According to DFT-LDA, orthorhombic Ti3MoAl8 in Amm2 has a computed E_g of 0.00 eV. Experiment gives unstrained LaRu3Si2 (P63/m) a volume of 16.55 Å³/atom (diffraction). According to DFT (PBEsol), hexagonal LaRu3Si2 in P6/mmm ((0001) biaxial strain, ε = -1.6%) has a mean atomic volume of 16.1 A^3/atom. According to PET-OMAD-S (machine-learned potential), hexagonal BaScIr6Si4 in P6/mmm has an E_f of -0.72 eV/atom. At the DFT (PBE) level, trigonal ZrPtS2Se2 in P-3m1 (remark: doubtful: it includes the strain energy of another functional's geometry) shows an E_f of -0.98 eV/atom. When BAs (F-43m) is measured, the volume is 13.63 Å³/atom (diffraction). At the DFT (PBE) level, wurtzite BAs in P63mc shows a mean atomic volume of 14.0 A^3/atom. At the r2SCAN meta-GGA level, tetragonal RbK2Mn2F7 in I4/mmm ((001) in-plane biaxial strain of +1.5%, no out-of-plane cell relaxation) (remark: not the ground state) shows a net spin moment of 0.83 μB per atom. According to DFT (PBE), TaRu3N4 in P-3m1 (remark: doubtful) has a highest spin magnetic moment among all atomic sites of 0.223 Bohr magnetons. At the DFT (PBE) level, trigonal Mg3CdZn2O6 in P3m1 shows a lowest ω_opt(Γ) (< 0 if imaginary) of 43.79 cm^-1. According to HSE06+D3(BJ)-ATM, Na2MgC2O6 in R-3 (at 7.5 GPa) has a computed direct gap E_g,dir of 6.796 eV. According to DFT-LDA, monoclinic ordered ZrNiGe1.5Si0.5 in Pm has an E_f of -0.58 eV/atom. At the B3LYP level, rhombohedral AgCu3O2 in R-3m (at 4 GPa) shows a computed direct gap E_g,dir of 2.359 eV. According to DFT (PBEsol), InGa3Al2P6 in P3m1 has a m_e* of 0.38 m_0. According to DFT (PBEsol), monoclinic Cu2InScO4 in P2/m has a m_e* of 0.68 m_0. Experimentally, CsH2PO4 (P21) has a = 7.904, b = 6.316, c = 4.895 Å (on the paper's own axes). Experimentally, unstrained CsH2PO4 (monoclinic, P21/m) has a density of 3.2 g/cm³. According to DFT (PBEsol), CsH2PO4 in P21 (-0.8% biaxial strain in the (001) plane) has a length of lattice vector a of 4.835 Å, a lattice parameter b of 6.216 Å, a unit-cell edge length c of 7.875 Å, a theoretical density of 3.337 g/cc, a mean nearest-neighbour distance of 1.454 Å and a distance from phosphorus to the closest atom in its first coordination shell of 1.516 Å. At the PBE+D3(BJ) level, monoclinic ordered Mg0.5Zn0.5S5 in C2/m shows a mean atomic volume of 22.3 A^3/atom. At the MACE-MPA-0+D3(BJ) (machine-learned potential) level, monoclinic LiCu7O4 in P2/m shows a K_0 of 116 GPa. At the DFT (PBE) level, SnGe7Si2 in R3m (+2% biaxial strain in the (0001) plane) shows an ε_⊥ (normal to the (0001) plane) of -0.765 %. At the DFT (PBEsol) level, hexagonal Y2GaP3 in P-6m2 shows an E_f of -0.89 eV/atom. At the DFT (PBEsol) level, tetragonal Sn3Se2Te in I4/mmm ((100) biaxial strain, ε = +2%) shows a total energy per atom referenced to zero strain of 5.834 meV per atom and an average in-plane normal stress (+ tensile, − compressive) of 1.669 GPa. At the r2SCAN+rVV10 level, Li5Cl4Br in I4/mmm (at 8 GPa) shows a m_e* of 0.43 m_0. At the PET-OMat-S (machine-learned potential) level, tetragonal Pt3Ag2Cu7 in P-4m2 shows a Hill-averaged shear modulus G_H of 48.47 GPa, an isotropic Young's modulus in the Voigt–Reuss–Hill (VRH) scheme of 131.7 GPa, an elastic tensor component C11 of 187.2 GPa, an elastic tensor component C12 of 145.9 GPa, an elastic tensor component C13 of 133.1 GPa and an elastic tensor component C33 of 203.1 GPa. At the DFT (PBE) level, delafossite AuAlO2 in R-3m (at 6 GPa) (remark: doubtful) shows a near-Fermi-level density of states (DOS, window half-width ≈ 0.2 eV) of 0.042 states/eV per atom. According to DFT-LDA, tetragonal VRh2Sn in I4/mmm has a net spin moment of 0.31 μB per atom. At the DFT (PBEsol) level, cubic HfNi4Sn in F-43m ((001) biaxial strain, ε = -1%) shows a mean atomic volume of 13.0 A^3/atom. At the DFT (PBEsol) level, zinc-blende GeC shows an E_f of 0.36 eV/atom. At the rev-vdW-DF2 level, monoclinic MnNiCl2I2 in Cm (ε_[001] = +1.6%, uniaxial) shows a net spin moment of 1.16 μB per atom. At the DFT (PBE) level, Ta4WC5 in R-3m (+0.75% biaxial strain in the (0001) plane) shows a mean atomic volume of 11.2 A^3/atom. At the DFT (PBEsol) level, TiRuNi2Si8 in Cmmm (at 8 GPa) shows a mean atomic volume of 13.4 A^3/atom. At the PET-OMat-S (machine-learned potential) level, tetragonal ZrPb4Ge5 in I-4 shows a Hill-averaged shear modulus G_H of 5.26 GPa, an isotropic Young's modulus in the Voigt–Reuss–Hill (VRH) scheme of 15.12 GPa, an elastic tensor component C11 of 44.08 GPa, an elastic tensor component C12 of 38.29 GPa, an elastic tensor component C13 of 35.95 GPa and an elastic tensor component C33 of 44.67 GPa. According to DFT (PBEsol), beta-Ge3N4 has a mean atomic volume of 12.4 A^3/atom. At the DFT (PBE) level, monoclinic MgCd3Zn2O6 in Cm ((001) biaxial strain, ε = -0.8%) shows a longest Zn–neighbour distance in the first coordination sphere of 2.028 Å and an ε_⊥ (normal to the (001) plane) of 1.025 %. At the PET-OMat-S (machine-learned potential) level, monoclinic Al3As3N8 in Pm (remark: without LO-TO splitting) shows a highest-frequency Γ mode without LO–TO splitting of 944 cm^-1.